Simulation summary

formula; space group; experiment; theory; result
In3PAs2; I-4m2; In3PAs2 (alloy, F-43m): band gap 0.7 eV (0 K, transmission edge and photoluminescence); HSE; calculated min. direct gap 0.686 eV
ordered Hf0.5Zr0.5SiO4; I-4m2; -; TPSS; "calculated maximum bandgap in the neighbourhood of the Fermi energy 4.969 eV; calculated electronic gap between occupied and empty levels 4.969 eV"